DFT results

| Crystal | Space group | System | Functional | Remark | Result | lab value |
|---|---|---|---|---|---|---|
| FeSi-type cobalt monosilicide | - | - | revPBE+D3 | - | E<sub>form</sub> -0.83 eV per atom | formation enthalpy -100.4 kJ/mol (298 K) |
| cubic nickel oxide | - | - | B3LYP | in its own antiferromagnetic order | net spin moment 0.00 μ_B/atom | - |
| SnSr<sub>2</sub>Se<sub>5</sub> | P2<sub>1</sub>2<sub>1</sub>2 | on the r2SCAN+rVV10 structure | PBE0 | - | calculated band-gap energy 2.39 eV | - |
| full-Heusler SnZrNi<sub>2</sub> | - | - | LAK | - | unit cell dimension a 6.359 angstrom | a = 6.276 Å (diffraction) |